Simulation summary

At the rVV10 level, a Br-on-Se substitution in Zr3S4Se2 in P-3m1 (1/14 substitution) shows a theoretical largest energy gap near the Fermi level of 0.495 eV and a theoretical occupied-unoccupied gap of 0.000 eV. According to GGA-PBEsol, a neutral Sn-on-Zn antisite (site 1 of 2) in SnZnO2 in Pm (32-atom cell) has a theoretical largest energy gap near the Fermi level of 0.734 eV and a theoretical occupied-unoccupied gap of 0.734 eV. At the HISS level, Si substituting for Ge in Be2SnGeAs4 in I-4 (1 in 4) shows a theoretical largest energy gap near the Fermi level of 1.684 eV and a theoretical occupied-unoccupied gap of 1.684 eV. According to r²SCAN, a Fe-on-Ga substitution in chalcopyrite CuGaS2 (1/8 substitution) has a theoretical largest energy gap near the Fermi level of 0.318 eV and a theoretical occupied-unoccupied gap of 0.318 eV. Experimentally, undoped CuGaS2 (chalcopyrite, I-42d) has a band gap of 2.38 eV (298 K). At the rev-vdW-DF2 level, Cd3S2Te in Cm shows a theoretical largest energy gap near the Fermi level of 0.468 eV and a theoretical occupied-unoccupied gap of 0.468 eV. According to r²SCAN+rVV10, a Bi-on-Te substitution in 2H-WTe2 (1/16 substitution) has a theoretical largest energy gap near the Fermi level of 0.747 eV and a theoretical occupied-unoccupied gap of 0.000 eV. In experiments on WTe2 (1T' monolayer, Pmn21), the band gap is 0.06 eV (monolayer, film, doped, ARPES). According to LDA, rorisite (CaFCl) in P4/nmm (with +1.2% equibiaxial strain applied parallel to (001)) has a theoretical largest energy gap near the Fermi level of 5.608 eV and a theoretical occupied-unoccupied gap of 5.608 eV. According to optB88-vdW, a neutral F interstitial in Cd4Hg2S5Te in C222 (24-atom cell) has a theoretical largest energy gap near the Fermi level of 0.630 eV and a theoretical occupied-unoccupied gap of 0.000 eV.